Simulation summary

With r2SCAN, we obtain for WAgNaSe₄ (I222, no. 23) a density-of-states mass of the electrons of 0.88 mₑ, an electron mass in the lightest direction of 0.74 mₑ, an electron mass in the heaviest direction of 1.24 mₑ, an electrons' distance to the next band at their edge of 0.40 eV, a density-of-states mass of the holes in r2SCAN of 1.60 mₑ and a hole mass in the lightest direction of 0.72 mₑ.
Calculations on Hg₃As₄O₁₂ (P3̄1m, no. 162) with r²SCAN+rVV10 yield a density-of-states mass of the electrons of 0.23 mₑ, an electron mass in the lightest direction of 0.18 mₑ, an electron mass in the heaviest direction of 0.26 mₑ, an electrons' distance to the next band at their edge of 2.42 eV, a density-of-states mass of the holes of 2.76 mₑ and a hole mass in the lightest direction of 0.60 mₑ.
With r2SCAN, we obtain for RhCs₂H₅ (P4/mmm, no. 123) a density-of-states mass of the electrons of 1.16 mₑ, an electron mass in the lightest direction of 0.12 mₑ, an electron mass in the heaviest direction of 4.90 mₑ, an electrons' distance to the next band at their edge of 1.88 eV, a density-of-states mass of the holes of 18.48 mₑ and a hole mass in the lightest direction of 2.98 mₑ.
Calculations on TlSeH (P2₁/m, no. 11) with r2SCAN yield a density-of-states mass of the electrons of 0.60 mₑ, an electron mass in the lightest direction of 0.28 mₑ, an electron mass in the heaviest direction of 0.61 mₑ, an electrons' distance to the next band at their edge of 0.41 eV, a density-of-states mass of the holes of 0.37 mₑ and a hole mass in the lightest direction of 0.20 mₑ.
With r²SCAN+D4, we obtain for Ga₂IBr (P1̄, no. 2) a density-of-states mass of the electrons of 0.34 mₑ, an electrons' least distance to the next band, among the states near their edge of 0.22 eV, an electron mass in the lightest direction of 0.09 mₑ, an electron mass in the heaviest direction of 1.03 mₑ, an electrons' distance to the next band at their edge of 0.28 eV and a density-of-states mass of the holes of 0.58 mₑ.
With r²SCAN+rVV10, we obtain for AgI (Cmcm) a density-of-states mass of the electrons of 0.21 mₑ, an electron mass in the lightest direction of 0.19 mₑ, an electron mass in the heaviest direction of 0.28 mₑ, an electrons' distance to the next band at their edge of 0.94 eV, a density-of-states mass of the holes of 0.91 mₑ and a hole mass in the lightest direction of 0.34 mₑ. When AgI (phase not stated) is measured, the electron mass is 0.53 m_e (weighted average over directions).
With r2SCAN, we obtain for Tl2Pb2Ge2O7 (P-3m1) a density-of-states mass of the electrons of 0.77 mₑ, an electron mass in the lightest direction of 0.45 mₑ, an electron mass in the heaviest direction of 0.60 mₑ, an electrons' distance to the next band at their edge of 1.66 eV, a density-of-states mass of the holes of 5.22 mₑ and a hole mass in the lightest direction of 1.68 mₑ.
Calculations on Ir₂CaP₂ (P3₂21, no. 154) with r²SCAN+rVV10 yield a density-of-states mass of the electrons of 4.19 mₑ, an electron mass in the lightest direction of 0.84 mₑ, an electron mass in the heaviest direction of 1.19 mₑ, an electrons' distance to the next band at their edge of 0.41 eV, a density-of-states mass of the holes of 2.88 mₑ and a hole mass in the lightest direction of 0.60 mₑ.
Calculations on PaLi₅O₅ (C2/m, no. 12) with r2SCAN yield a density-of-states mass of the electrons of 6.24 mₑ, an electron mass in the lightest direction of 1.95 mₑ, an electron mass in the heaviest direction of 19.57 mₑ, an electrons' distance to the next band at their edge of 0.75 eV, a density-of-states mass of the holes of 2.66 mₑ and a hole mass in the lightest direction of 1.23 mₑ.
Calculations on MoTeSe (P6₃mc, no. 186) with r2SCAN yield a density-of-states mass of the electrons of 1.90 mₑ, an electron mass in the lightest direction of 0.55 mₑ, an electron mass in the heaviest direction of 0.59 mₑ, an electrons' distance to the next band at their edge of 0.68 eV, a density-of-states mass of the holes of 1.17 mₑ and a hole mass in the lightest direction of 0.94 mₑ.
With r2SCAN, we obtain for Ga₃BO₆ (Pna2₁, no. 33) a density-of-states mass of the electrons of 0.35 mₑ, an electron mass in the lightest direction of 0.35 mₑ, an electron mass in the heaviest direction of 0.36 mₑ, an electrons' distance to the next band at their edge of 2.16 eV, a density-of-states mass of the holes of 5.25 mₑ and a hole mass in the lightest direction of 2.26 mₑ.
Calculations on manganese(II) telluride (MnTe) (P6₃/mmc, no. 194) with r²SCAN+rVV10 yield a density-of-states mass of the electrons of 1.24 mₑ, an electron mass in the lightest direction of 0.42 mₑ, an electron mass in the heaviest direction of 0.79 mₑ, an electrons' distance to the next band at their edge of 0.32 eV, a density-of-states mass of the holes of 0.71 mₑ and a hole mass in the lightest direction of 0.37 mₑ. In experiments on MnTe (hexagonal, P63/mmc), the hole mass is 0.3 m_e (single crystal, 6e+18 carriers per cm³, 100 K, p-type, from thermopower and resistivity).
Calculations on BiYAg₂S₄ (R3̄m, no. 166) with r2SCAN yield a density-of-states mass of the electrons of 0.281 mₑ, an electron mass in the lightest direction of 0.168 mₑ, an electron mass in the heaviest direction of 0.979 mₑ, an electrons' distance to the next band at their edge of 1.45 eV, a density-of-states mass of the holes of 4.594 mₑ and a hole mass in the lightest direction of 0.58 mₑ.
Calculations on ZnLiBO₃ (C2/c, no. 15) with r2SCAN yield a density-of-states mass of the electrons of 0.52 mₑ, an electron mass in the lightest direction of 0.46 mₑ, an electron mass in the heaviest direction of 0.57 mₑ, an electrons' distance to the next band at their edge of 1.77 eV, a density-of-states mass of the holes of 4.24 mₑ and a hole mass in the lightest direction of 2.57 mₑ.
With r²SCAN+rVV10, we obtain for CuInSi2As4 (I-4) a density-of-states mass of the electrons of 0.34 mₑ, an electron mass in the lightest direction of 0.17 mₑ, an electron mass in the heaviest direction of 0.25 mₑ, an electrons' distance to the next band at their edge of 0.41 eV, a density-of-states mass of the holes of 0.55 mₑ and a hole mass in the lightest direction of 0.33 mₑ.
With r²SCAN+rVV10, we obtain for NbSe₂Cl₂ (P1̄, no. 2) a density-of-states mass of the electrons of 3.92 mₑ, an electron mass in the lightest direction of 0.60 mₑ, an electron mass in the heaviest direction of 7.26 mₑ, an electrons' distance to the next band at their edge of 0.84 eV, a density-of-states mass of the holes of 4.66 mₑ and a hole mass in the lightest direction of 1.15 mₑ.
Calculations on Lu₄N₂Se₃ (C2/m, no. 12) with r²SCAN+rVV10 yield a density-of-states mass of the electrons of 1.62 mₑ, an electron mass in the lightest direction of 0.34 mₑ, an electron mass in the heaviest direction of 4.12 mₑ, an electrons' distance to the next band at their edge of 1.58 eV, a density-of-states mass of the holes of 1.07 mₑ and a hole mass in the lightest direction of 0.30 mₑ.
With r2SCAN, we obtain for Ca2SnO4 (Pbam) a density-of-states mass of the electrons of 0.39 mₑ, an electron mass in the lightest direction of 0.33 mₑ, an electron mass in the heaviest direction of 0.46 mₑ, an electrons' distance to the next band at their edge of 1.55 eV, a density-of-states mass of the holes of 7.22 mₑ and a hole mass in the lightest direction of 2.16 mₑ.
Calculations on Cs2AgSnCl5 (Ima2) with r2SCAN yield a density-of-states mass of the electrons of 2.05 mₑ, an electron mass in the lightest direction of 0.51 mₑ, an electron mass in the heaviest direction of 9.47 mₑ, an electrons' distance to the next band at their edge of 0.18 eV, a density-of-states mass of the holes of 0.72 mₑ and a hole mass in the lightest direction of 0.70 mₑ.
Calculations on tetragonal zircon bismuth orthovanadate (I4₁/amd, no. 141) with r2SCAN yield a density-of-states mass of the electrons of 6.37 mₑ, an electron mass in the lightest direction of 0.56 mₑ, an electron mass in the heaviest direction of 5.88 mₑ, an electrons' distance to the next band at their edge of 0.82 eV, a density-of-states mass of the holes of 1.68 mₑ and a hole mass in the lightest direction of 0.42 mₑ.
With r²SCAN+rVV10, we obtain for β-SrCN2 (R-3m) a density-of-states mass of the electrons of 0.58 mₑ, an electron mass in the lightest direction of 0.52 mₑ, an electron mass in the heaviest direction of 0.76 mₑ, an electrons' distance to the next band at their edge of 3.43 eV, a density-of-states mass of the holes of 2.27 mₑ and a hole mass in the lightest direction of 0.63 mₑ.
Calculations on GaInCr₄Sc₂ (R3̄m, no. 166) with r²SCAN+rVV10 yield a density-of-states mass of the electrons of 3.04 mₑ, an electron mass in the lightest direction of 0.77 mₑ, an electron mass in the heaviest direction of 0.77 mₑ, an electrons' distance to the next band at their edge of 0.38 eV, a density-of-states mass of the holes of 1.36 mₑ and a hole mass in the lightest direction of 0.77 mₑ.
Calculations on SbAsTe₃ (P3̄m1, no. 164) with r2SCAN yield a density-of-states mass of the electrons of 0.72 mₑ, an electron mass in the lightest direction in r2SCAN of 0.12 mₑ, an electron mass in the heaviest direction in r2SCAN of 0.21 mₑ, an electrons' distance to the next band at their edge of 0.43 eV, a density-of-states mass of the holes of 0.43 mₑ and a hole mass in the lightest direction of 0.33 mₑ.
With r²SCAN+rVV10, we obtain for Tl₃SbS₃ (R3m, no. 160) a density-of-states mass of the electrons of 1.75 mₑ, an electron mass in the lightest direction of 0.65 mₑ, an electron mass in the heaviest direction of 0.82 mₑ, an electrons' distance to the next band at their edge of 1.45 eV, a density-of-states mass of the holes of 2.18 mₑ and a hole mass in the lightest direction of 0.69 mₑ. Measurements on Tl3SbS3 (R3m) find an electron mass of 0.12 m_e (10 K, from exciton line shapes in wavelength-modulated reflection) and a hole mass of 0.196 m_e (light holes, 10 K, from exciton line shapes in wavelength-modulated reflection).